Simulation summary

- Ti2HfMoSi4 (Pmm2, #25): vdW-DF-cx DOS near EF (about ±0.2 eV) 0.482 states/eV per atom
- Ga4TeSe3 (P3m1, #156): LDA CBM effective mass 0.08 mₑ
- VW3 (Cmmm, #65): PBEsol lowest zone-centre optic mode frequency (negative when imaginary) 98.80 cm^-1
- B2 RuAl: revPBE (remark: without LO-TO splitting) highest phonon wavenumber at q = 0 (without LO–TO splitting) 305 cm^-1
- FePtGe2 (P21, #4), +1.2% equibiaxial strain in (001): PBE longest Fe–neighbour distance in the first coordination sphere 2.739 Å, strain perpendicular to the (001) plane -1.839 %
- Sn2SiGe3 (P3m1, #156): GFN1-xTB (tight binding) C44 19.13 GPa, ν_VRH 0.372, HV (empirical estimate) 2.716 GPa, speed of sound (longitudinal, polycrystalline) 4.182 km s⁻¹, polycrystalline transverse sound velocity 1.888 km s⁻¹, Debye characteristic temperature from elastic data 212.6 K
- corundum-type Ti2O3: CHGNet 0.3.0 (machine-learned potential) volume 10.6 Å³ per atom; vs measured: volume 10.53 Å³/atom (diffraction)
- Pb3SnRu2O9 (P4/mmm), +1.5% biaxial strain in the (001) plane: PBEsol volume 12.9 Å³ per atom
- LiC (Immm, #71): PBE hole effective mass (harmonic mean over directions) 1.857 mₑ
- HgZn3S3Se (P3m1, #156), uniaxially strained by +2% along [1-100]: PBEsol CBM effective mass 0.11 mₑ
- SiGe (Cm, #8): PET-MAD-S 1.6 (machine-learned potential) volume 21.4 Å³ per atom
- Hf2Ag (I4/mmm, #139): AM05 volume 19.8 Å³ per atom